chalcopyrite cadmium tin diarsenide [I-42d, No. 122], +2% [100] uniaxial strain by DFT-r2SCAN -> volume per atom 28.6 Å^3/atom
hexagonal uranium(V,VI) oxide, Amm2 starting geometry by DFT-PBEsol -> volume per atom 14.8 Å^3/atom; vs expt.: U3O8 (C222): volume = 15.08 Å³/atom (diffraction)
Pd7Al3 [C2/m], -1.6% biaxial strain in the (010) plane by MEAM (force field) -> volume per atom 13.6 Å^3/atom
Ga₅AgSeS₇ [R3m, No. 160] by DFT-r2SCAN -> volume per atom 19.6 Å^3/atom
C₂₄H₁₅F₆O₈BiS₈ [P-1, No. 2] by r2SCAN+D3(BJ) -> volume per atom 11.3 Å^3/atom
Mo6Al7 [R-3m], -2% uniaxial strain along [0001] by DFT-r2SCAN -> volume per atom 14.6 Å^3/atom
NiVSb2 [P63/mmc] by BEEF-vdW -> volume per atom 18.9 Å^3/atom
Ba2Au6AlTl5 [Pm] by r2SCAN+D4 -> volume per atom 25.1 Å^3/atom
CsAuC₂ [P4₂/mmc, No. 131] by BLYP+D3(BJ) -> volume per atom 29.2 Å^3/atom
cobalt diphosphide [Pa-3, No. 205] by SCAN -> volume per atom 13.1 Å^3/atom
diarsenic trisulfide [Pnma, No. 62] by r2SCAN+D3(BJ) -> volume per atom 21.8 Å^3/atom; vs expt.: As2S3 (P21/c): volume = 23.38 Å³/atom (diffraction)
CaCuBr₆ [R-3, No. 148] by DFT-PBEsol -> volume per atom 26.7 Å^3/atom
NaInS₂ [I-42d, No. 122] by DFT-r2SCAN -> volume per atom 26.4 Å^3/atom; vs expt.: NaInS2 (R-3m): volume = 20.76 Å³/atom (diffraction)
CrTi₂HfN₄ [Cmmm, No. 65], +1% [010] uniaxial strain by PET-OMat-S (machine-learned potential) -> volume per atom 10.0 Å^3/atom
hafnium(IV) silicate [F-43m, No. 216], -1.2% [110] uniaxial strain by DFT-r2SCAN -> volume per atom 22.9 Å^3/atom; vs expt.: unstrained HfSiO4 (I41/amd): volume = 10.73 Å³/atom (diffraction)
V₅Ru₄Co [P4/mmm, No. 123] by PET-OMat-S (machine-learned potential) -> volume per atom 13.3 Å^3/atom